Sr11Te9Cl4 [R-3m]
functional: r2SCAN+rVV10
net moment: 0.00 μB/atom

Pd2TiAl [P63/mmc], spin-unpolarized
functional: r²SCAN
volume: 15.4 Å³/atom

LaTh2SbO4 [P4/mmm]
functional: GGA-PBE
energy of formation: -3.14 eV/atom

HfO2: monoclinic HfO2 with 1 Mg and 1 O added, in charge state +2, structure a2a6f1
functional: PBEsol
energy from the start: -0.31 eV

cubic CaSiO3 perovskite [Pm-3m]
functional: r2SCAN+rVV10
hole self-trapping energy: 0.20 eV
depth of the self-trapped hole's level: 1.26 eV

Cs2Th(AsO4)2 [I41/amd]
functional: r²SCAN
calculated least direct gap: 4.54 eV

aluminum-doped GeO2 with a dopant concentration of 10^18 cm⁻³, grown at 900 °C with anion share 1 and a hydrogen partial pressure of 10^0 bar
functional: r2SCAN
remark: hydrogen from H2 or its compound with the anion, whichever gives it the lower chemical potential
Fermi level at 300 K: 0.118 eV
log10 of the compensating charge per cm³: 14.13
log10 of the solubility per cm³: 20.30
supersaturation: -1.09 eV

TlCo2S2 [I4/mmm], spin-unpolarized
functional: r²SCAN
volume: 17.7 Å³/atom
observed: TlCo2S2 (I4/mmm): volume = 18.13 Å³/atom (diffraction)

(10-12)-oriented BaZnSi surface [P63/mmc]
functional: GGA-PBE
surface energy: 0.63 J/m2

HfPSe [Pnma]
functional: r²SCAN
density: 6.34 g/cm³
cohesive energy: 4.99 eV/atom
states at Fermi level: 0.333 per eV per atom

PtRhF5 [P2/c]
functional: r²SCAN
energy of formation: -1.50 eV/atom

Y4Te3S4 [C2/m]
functional: r²SCAN
density: 4.69 g/cm³
energy above competing phases: 4 meV/atom
cohesive energy: 5.17 eV/atom

BaNiF6 [R-3m]
functional: r2SCAN+U
density: 4.78 g/cm³
energy above competing phases: -99 meV/atom

K3Cu3Se2S [Cmcm]
functional: the study of doping limits (r2SCAN+rVV10, against HSE06's band edges)
p-type doping limit above the valence-band top: -1.40 eV
n-type doping limit below the conduction-band bottom: 1.02 eV

Nb-doped WSe2 (10^20.54 cm⁻³) grown at 1100 °C with an anion share of 0.6
functional: HSE06 defect energies in mass action
log10 of the holes per cm³: 20.54
log10 of the solubility per cm³: 21.03
supersaturation: -0.328 eV

Cu3Rh/Rh(111) (ε = −2%)
functional: RPBE with the computational hydrogen electrode
overpotential of oxygen reduction: 1.19 V
overpotential of hydrogen evolution: 0.24 V

RaIr2Si2 [I4/mmm], (001) surface, another cut
functional: r²SCAN
surface energy: 1.02 J/m2

TlBiO2(NO3)2 [P-1]
functional: HSE
calculated least direct gap: 2.93 eV

Ti2Pb2O [P-3m1]
functional: r²SCAN
volume: 19.9 Å³/atom

(11-21)-oriented ZrReSi surface [P-62m]
functional: PET-MAD
transition-state energy for splitting N2 by a learned potential, which relaxed the structures: -0.87 eV
adsorption energy of whole N2 by a learned potential, which relaxed the structures: -1.71 eV
energy of N2's fragments side by side by a learned potential, which relaxed the structures: -3.37 eV

ZnSnF4 [P213]
functional: r²SCAN
calculated band gap: 4.31 eV

(100)-oriented rock salt LaS surface
functional: GGA-PBE
surface energy: 0.54 J/m2

(100)-oriented MgAgAs-type LuNiSb surface, spin-unpolarized
functional: r2SCAN+rVV10
surface energy: 1.68 J/m2

(0001)-oriented GaS surface [R-3m]
functional: r2SCAN+rVV10
semilocal electron affinity: 3.83 eV
semilocal ionisation energy: 5.61 eV
observed: GaS (P63/mmc): ionisation energy = 6.5 eV (ultraviolet photoemission in ultrahigh vacuum)